Simulation summary

HSE06 run on GaAl2Sb3 in Cc finished: calculated direct band gap = 1.560 eV
r2SCAN run on Cd2ZnS3 in Cm, Se atom occupying a S lattice site (site 5 of 6), 1 in 18 finished: unit cell dimension a = 15.01 Å, b lattice parameter = 4.035 Å, c-axis lattice parameter = 9.674 Å, average bond length at the dopant site (4 nearest neighbors) = 2.528 Å, relative change in volume per atom = 0.813 %
PBEsol run on Cu3AsSe4 in P-43m, Si atom occupying an As lattice site, 1 in 8 finished: ΔE_sub = -1.12 eV
MVS run on WRu2Si in P4/mmm, (1 1 0) surface plane, 8.1 Å film finished: vacuum work function = 4.66 eV
HSE06 run on Pt2ZnGe2 in P-3m1, (0001) surface plane, 10.3 Å film finished: density of states N(E) averaged over approximately E_F ± 0.2 eV = 0.179 states/eV per atom
rev-vdW-DF2 run on Mg3Pd2In in P4/mmm, (110) surface, 6.6 Å film finished: density of states N(E) averaged over approximately E_F ± 0.2 eV = 0.308 states/eV per atom
HSE06 run on cotunnite PbCl2, (0 0 1) surface plane, 5.0 Å film finished: calculated direct band gap = 3.564 eV [lab value: PbCl2 (Pnma): band gap = 4.86 eV (probably a direct gap, at an unstated temperature, from optical spectra, on microcrystals embedded in NaCl)]
vdW-DF-C09 run on Ru3ZnSi2 in P4/mmm, (1 1 0) surface plane, 8.2 Å film finished: calculated bandgap = 0.00 eV
N12 run on MnCoPtAl in F-43m, neutral Al-on-Mn antisite, 32-atom cell finished: density of states N(E) averaged over approximately E_F ± 0.4 eV = 0.383 states/eV per atom, degree of spin polarisation around E_F = 10.59 %, total spin magnetic moment of the cell = 35.99 μB, highest spin magnetic moment among all atomic sites = 3.362 μB
PBEsol run on Zr4AlN3 in P63/mmc, C atom occupying a N lattice site (site 1 of 2), 1 in 18 finished: ΔE_sub = 1.74 eV
HSE06 run on In8Al, (100)-oriented film, about 10 Å thick, with Ga for the outermost In finished: vacuum work function = 3.95 eV
PBEsol run on RaAgSF in P4/nmm, (1 0 0) surface plane, 4.3 Å film finished: surface energy = 0.59 J/m2